First-principles data

compound; symmetry; case; functional; remark; result; expt.
ordered Sc0.8Al0.2N; I4/mmm; at 7.5 GPa; DFT-PBE; -; volume change -3.410 %; -
La2MnTiO6; Fm-3m; -; PET-OMat-S (machine-learned potential); -; "GH 62.48 GPa; modulus of elasticity (Hill average) 163.4 GPa; elastic modulus C11 290.6 GPa; elastic modulus C12 67.31 GPa; elastic modulus C44 41.49 GPa"; -
Tl4AsF; R-3m; +1% uniaxial strain along [11-20]; DFT-PBEsol; -; "c-axis lattice parameter 18.48 Å; D_calc 9.886 g cm⁻³; average nearest-neighbor distance ⟨dNN⟩ 2.690 Å; shortest center-to-vertex distance in the Tl coordination polyhedron 2.469 Å; maximum first-shell bond length around thallium 3.124 Å"; -
AuCu3-type LaPd3; -; -3% biaxial strain in the (001) plane, other dimensions held; DFT-PBE; doubtful; average DOS within approximately ±0.2 eV of the Fermi level 0.240 states/eV per atom; -
PtNiGeSi; Pm; -; PET-OMat-S (machine-learned potential); -; E_form -0.47 eV per atom; -
Ba2OTe; P3m1; at 1.5 GPa; SevenNet-0 (machine-learned potential); -; atomic volume 39.0 A^3/atom; Ba2OTe (P4/nmm) at ambient pressure: volume 31.49 Å³/atom (200 K, diffraction)
SiCO4; C2221; -; DFT-PBEsol; -; orientationally averaged effective hole mass (harmonic average) 1.918 m_e; -
stishovite (SiO2); P42/mnm; at 8 GPa; PBEsol+D3(BJ); -; orientationally averaged effective hole mass (harmonic average) 1.209 m_e; -
hexagonal diamond Si; P63/mmc; -; DFT-PBE; -; "D_calc 2.275 g cm⁻³; average nearest-neighbor distance ⟨dNN⟩ 2.366 Å; cell parameter a 3.855 Å; c-axis lattice parameter 6.371 Å; minimum nearest-neighbour distance for Si 2.366 Å"; "a = 3.8, c = 6.28 Å (δ-Si, α-La type, decompressed from β-Si); Si (phase not stated): density 2.33 g/cm³ (p+ diffused layer)"
InGa2N3; C222; -; GFN1-xTB (tight binding); -; atomic volume 14.1 A^3/atom; -
Na2CoSnO4; C2/m; -; r²SCAN+rVV10; -; theoretical energy gap 1.27 eV; -
AgH4SbO4; P2/m; -; MACE-MPA-0+D3(BJ) (machine-learned potential); -; "GH 14.60 GPa; modulus of elasticity (Hill average) 39.33 GPa; Poisson's ratio νH in the Hill approximation 0.347"; -
ZnGeO2; P4mm; -; rev-vdW-DF2; doubtful; orientationally averaged effective hole mass (harmonic average) 0.893 m_e; -
CrMnAs2; P-3m1; -; SevenNet-l3i5 (machine-learned potential); -; frequency of the lowest Γ-point optical mode (negative values denote imaginary frequencies) 118.0 cm⁻¹; -
GeBiSbTe4; -; two-dimensional structure; HSE06@PBE; -; ionization potential (IP) 5.23 eV; -
ordered Cd0.5Zn0.5O; P3m1; +4.5% biaxial strain in the (0001) plane, other dimensions held; PET-MAD-S 1.6 (machine-learned potential); -; frequency of the lowest Γ-point optical mode (negative values denote imaginary frequencies) 78.33 cm⁻¹; -
ordered In0.25Ga0.25Al0.5Sb; Cm; -; HSE06@PBE; -; theoretical min. direct gap 0.744 eV; -
ordered Mg0.25Cd0.25Zn0.5S; P3m1; +0.75% uniaxial strain along [11-20]; r²SCAN+D3(BJ); -; theoretical min. direct gap 2.067 eV; -
CuPt-ordered In0.5Ga0.5Sb; -; at 3 GPa; BLYP; -; atomic volume 33.0 A^3/atom; -
NbMoS2Se2; P-6m2; -; rev-vdW-DF2; -; E_form -0.95 eV per atom; -
CdZn4S5; R3m; +3% shear strain between [0001] and [1-100]; Stillinger-Weber (force field); -; "E(ε) − E(0) 1.512 meV atom⁻¹; shear component of the stress tensor 0.797 GPa"; -
HfTiC2; Pmmn; -; DFT-PBE; -; E_form -0.95 eV per atom; -
hexagonal MnTe; -; -3% biaxial strain in the (0001) plane; DFT-HSE06; -; max. atomic spin moment ms 4.368 Bohr magnetons; unstrained MnTe (NiAs type, P63/mmc): ordered moment 5 μB (for Mn)
LaLuO3; C2/m; +2% uniaxial strain along [100]; MACE-MPA-0+D3(BJ) (machine-learned potential); -; atomic volume 14.5 A^3/atom; -